- LiPd2Sn [Fm-3m]: r2SCAN cell parameter a 6.297 Å, ρ_calc 9.006 g/cm3, ⟨d_NN⟩ 2.727 Å, minimum interatomic distance 2.727 Å [expt.: a = 6.264 Å (Heusler L21, 300 K, powder XRD)]
- ordered Mg₀.₂Cd₀.₈Se₀.₄Te₀.₆ [I-4m2, no. 119], (100) surface, 9.0 Å slab: vdW-DF (remark: doubtful: it includes the strain energy of another functional's geometry) E_surf 0.33 J m⁻²
- yttrium niobium oxide YNbO₄ [P2₁, no. 4]: PBEsol calculated minimum vertical band gap 2.895 eV [expt.: YNbO4 (monoclinic fergusonite, C2/c): band gap 4.56 eV (powder, 300 K, diffuse reflectance)]
- zirconium niobium nitride ZrNbN₂ [P-6m2, no. 187]: PBE cell parameter a 3.070 Å, length of lattice vector c 5.572 Å
- Si₂CGe [Pmm2, no. 25]: GFN1-xTB (tight binding) electronic density of states near the Fermi level (within about 0.4 eV) 0.154 states/eV per atom
- InAl₂SbAs₂ [Imm2, no. 44]: r²SCAN+rVV10 calculated band-gap energy 0.86 eV
- yttrium scandium indium nitride Y₂Sc₂InN₅ [C2/m, no. 12], (100) surface, 18.8 Å slab: LDA E_surf 3.07 J m⁻²
- titanium tin tantalum sulfide TiSnTaS₆ [R3, no. 146], 2D form, 2-layer-thick film: r2SCAN electronic density of states near the Fermi level (within about 0.2 eV) 0.196 states/eV per atom
- gallium aluminum arsenide Ga₂AlAs₃ [Imm2, no. 44], (100) surface, 6.0 Å slab: HSE06@PBE calculated band-gap energy 0.94 eV
- C15 YAl₂, Sn(Al) center, substitution level 1/16: PBEsol electronic density of states near the Fermi level (within about 0.4 eV) 0.481 states/eV per atom
- Ru2FeSn [Fm-3m], neutral Sn-on-Ru antisite, 32-atom cell: r²SCAN+rVV10 electronic density of states near the Fermi level (within about 0.4 eV) 0.322 states/eV per atom, degree of spin polarisation around E_F 14.06 %, total spin magnetic moment of the cell 34.86 μ_B, largest single-site spin moment (m_max) 3.322 μ_B
- VOCl, 2D form: r2SCAN electronic density of states near the Fermi level (within about 0.4 eV) 0.304 states/eV per atom, degree of spin polarisation around E_F 100 %, largest single-site spin moment (m_max) 1.856 μ_B
- B12P6As3Bi2Sb [Pm]: r2SCAN (remark: doubtful) hole conductivity effective mass (directional harmonic mean) 0.259 m_0
- ordered In₀.₅Ga₀.₅As₀.₅Sb₀.₅ [Pmm2, no. 25], (100) surface, 6.6 Å slab: PBE VBM depth below vacuum 4.62 eV
- intermetallic Li₂AgSn [Fm-3m, no. 225]: PBE electronic density of states near the Fermi level (within about 0.2 eV) 0.300 states/eV per atom, average electron speed at the Fermi level 10.42 10⁵ m/s
- lutetium tantalum oxide LuTaO₄ [P2/c, no. 13], (001) surface, 7.9 Å slab: HSE06@PBE VBM depth below vacuum 7.59 eV